DFT results

Q: What does DFT-r2SCAN give for tetragonal Ge1 O5 W1 (I-4, no. 82) (remark: without LO-TO splitting)?
A: The highest phonon wavenumber at q = 0 (without LO–TO splitting) is 1060 1/cm.

Q: What does DFT-r2SCAN give for a (001)-oriented surface of tetragonal P8 Pb1 Zn1 (P4/nmm, no. 129)?
A: The ionization potential is 4.32 eV.

Q: What does DFT-r2SCAN give for tetragonal Al2 Be1 C2 (I-42d, no. 122)?
A: The ΔH_f is -0.24 eV/atom.

Task: estimate the Meep, on r2SCAN result for Mo3N4 (P63/m).
Answer: WGP ER (λ = 193 nm) 27.6 dB and wire-grid polarizer transmittance at 193 nm 28 %

Task: estimate the DFT-r2SCAN result for monoclinic Al4 Na1 O27 Re4 W3 (Pc, no. 7).
Answer: B_0 138 GPa

Q: What does DFT-r2SCAN give for monoclinic Al6 As4 O15 (C2/c, no. 15)?
A: The mean atomic volume is 12.9 Å3/atom.

Q: What does r2SCAN+U give for triclinic Mo7 O30 Sm7 (P-1, no. 2)?
A: The B_0 is 143 GPa.

Task: estimate the r2SCAN+U result for Cu13Mg3Co4Pt3Rh3O26 (R3).
Answer: theoretical density 7.05 g/cm³ and formation energy ΔE_cp relative to the most competing phases 48 meV/atom

Task: estimate the DFT-r2SCAN result for monoclinic O3 Pb1 Rb2 (C2/m, no. 12).
Answer: mean atomic volume 18.1 Å3/atom
As measured, O3 Pb1 Rb2 (Cmc21) has a volume of 20.34 Å³/atom (diffraction).

Q: What does DFT-r2SCAN give for orthorhombic Ba3 Bi1 N4 (Immm, no. 71)?
A: The modulus of elasticity in shear is 13 GPa and the Young's modulus is 34 GPa.

Q: What does DFT-r2SCAN give for a (112)-oriented surface of tetragonal Al5 Ta2 Zn1 (P4/mmm, no. 123)?
A: The surface energy σ is 1.94 J m⁻².

Q: What does DFT-PBEsol give for rhombohedral C3 Cl1 S1 Ta4 (R3m, no. 160)?
A: The B_0 is 86 GPa.

Task: estimate the r2SCAN+rVV10 result for trigonal Be4 Ge1 Te5 (P3m1, no. 156).
Answer: modulus of elasticity in shear 39 GPa and Young's modulus 94 GPa

Task: estimate the DFT-HSE06 result for monoclinic Cd1 I6 Zn2 (Pc, no. 7).
Answer: computed smallest direct gap 3.99 eV

Task: estimate the DFT-r2SCAN result for cubic Os2 Pa1 (Fd-3m, no. 227).
Answer: theoretical density 18.87 g/cm³ and density of states at the Fermi level 1.902 per eV per atom

Q: What does Boltzmann equation in PET-MAD, on a structure that the potential relaxed and DFT didn't give for cubic Ba2 Ga1 O6 Pa1 (Fm-3m, no. 225) (temperature: 300)?
A: The MLIP-BTE ⟨κ_lat⟩ at room temperature is 5.36 W m-1 K-1, the BTE-calculated κ_latt in the direction of easiest heat flow at room temperature (ML interatomic potential) is 5.36 W m-1 K-1, the Boltzmann-transport lattice thermal conductivity κ_l along the poorest-conducting direction at room temperature from a machine-learned force field is 5.36 W m-1 K-1, the ratio of maximum to minimum directional lattice thermal conductivity at room temperature from the Boltzmann transport equation with a machine learning interatomic potential is 1.00, the directionally averaged lattice thermal conductivity κ_L of the isotopically pure crystal at room temperature from the phonon BTE with an ML potential is 5.37 W m-1 K-1 and the average phonon linewidth as a percentage of frequency at room temperature from a BTE calculation with a machine learning potential (MLP) is 2.41 %.

Task: estimate the r2SCAN+rVV10 result for tetragonal Mg1 P2 Si5 (P-4m2, no. 115).
Answer: ΔH_f -0.20 eV/atom

Task: estimate the HSE06+D3 result for rhombohedral Ba1 Bi2 O4 (R-3m, no. 166).
Answer: ΔH_f -1.63 eV/atom

Task: estimate the DFT-HSE06 result for monoclinic Ca3Cr2O8 (calcium chromate(V)) (C2/c, no. 15).
Answer: formation energy ΔE_cp relative to the most competing phases 24 meV/atom

Q: What does DFT-r2SCAN give for ZnGa3SnN5 (P21)?
A: The B_0 is 178 GPa.

Q: What does DFT-HSE06 give for antiperovskite K3OI?
A: The computed energy band gap is 2.30 eV.

Q: What does DFT-r2SCAN give for orthorhombic Bi1 Li1 Sr1 (Pnma, no. 62)?
A: The computed energy band gap is 0.97 eV.

Task: estimate the DFT-HSE06 result for GePoO4 (I41/a).
Answer: computed smallest direct gap 4.47 eV

Q: What does r2SCAN+rVV10 give for rhombohedral Au21 Pt4 Sb4 Sc25 Sn21 (R3m, no. 160)?
A: The theoretical density is 9.04 g/cm³.

Q: What does r2SCAN, Reuss's bound at 300 K give for monoclinic Ge1 O5 Sc2 (C2/c, no. 15)?
A: The r2SCAN-calculated K_Reuss at room temperature is 148.6 GPa.

Task: estimate the r2SCAN+D4 result for a (20-21)-oriented surface of omega-phase zirconium.
Answer: vacuum work function 3.19 eV
In experiments on Zr (P63/mmc), the work function is 4.05 eV (photoelectric measurement).

Q: What does DFT-PBEsol give for orthorhombic Al1 Ge4 Pr2 (Pnma, no. 62) (wavelength: 633, thickness: 10)?
A: The b* component in CIE L*a*b* color space is 2, the metric chroma (C*) is 2, the solar absorptivity of a planar surface is 37 %, the luminous transmittance in daylight (10 nm film) is 19 %, the hyperbolic window width ΔE is 0.00 eV and the reflectance contrast between polarisations at 633 nm is 3 points.

Task: estimate the DFT-HSE06 result for monoclinic Ca1 Cu2 Ge1 Sn1 Te4 (Cm, no. 8).
Answer: computed energy band gap 0.92 eV

Task: estimate the perturbation theory (r2SCAN) result for rhombohedral Cs2 Pd3 Se6 Sn1 (R-3m, no. 166) (temperature: 300, bands: hse06, carriers: holes, doping: 19).
Answer: ion-clamped dielectric constant passed to AMSET 7.5

Q: What does r2SCAN+D4 give for a (001)-oriented surface of monoclinic Mo1 Nb1 P8 Si4 (Pm, no. 6)?
A: The surface energy σ is 0.15 J m⁻².

Q: What does DFT-r2SCAN give for rhombohedral Ac1 O3 Sb1 (R3c, no. 161)?
A: The net magnetization is 0.00 μB/atom.

Q: What does r2SCAN+U give for monoclinic F5 Fe1 Ga1 (C2/m, no. 12)?
A: The theoretical density is 4.18 g/cm³ and the formation energy ΔE_cp relative to the most competing phases is 27 meV/atom.